DFT results

[LDA] WSSe (P-6m2, no. 187): theoretical direct band gap = 1.069 eV; vs expt.: WSSe (alloy, P63/mmc): optical gap = 1.77 eV (1 layer, micro-photoluminescence peak)
[optB88-vdW] zinc-blende CdS (F-43m): Hill-averaged Poisson ratio = 0.373, speed of sound (longitudinal, polycrystalline) = 4.071 km/s, speed of sound (shear waves, polycrystal) = 1.829 km/s, elastic Debye temperature θD = 206.9 K; vs expt.: CdS (P63mc): longitudinal speed of sound = 4.5 km/s (300 K); CdS (hexagonal, P63mc): Poisson's ratio = 0.38 (293 K, polycrystal average from single-crystal data); CdS (wurtzite, P63mc): transverse speed of sound = 1.84 km/s, Debye temperature = 219 K (0 K)
[PBE+D3(BJ)] trigonal Te (P3121) (remark: without LO-TO splitting): maximum zone-center phonon frequency (no LO-TO splitting) = 128 cm^-1; vs expt.: highest zone-centre phonon = 142 cm⁻¹ (Raman)
[r2SCAN] CdZnSSe (P3m1, no. 156), under uniaxial strain of -0.8% in the [0001] direction: volume per atom = 23.8 Å³ per atom
[PBEsol] ordered Na0.5Li0.5C (Imm2, no. 44): theoretical bandgap = 3.32 eV
[LDA] SnPbSeTe (R3m, no. 160): volume per atom = 28.7 Å³ per atom
[PBEsol] ordered CdS0.5Se0.5 (P4/mmm, no. 123): softest optical mode frequency at q = 0 (negative if unstable) = 38.85 cm^-1
[PBEsol] rock-salt SnAs: cell length a = 5.709 Å, theoretical density = 6.913 g cm⁻³, average nearest-neighbor distance = 2.854 Å; vs expt.: a = 5.681 Å (NaCl type)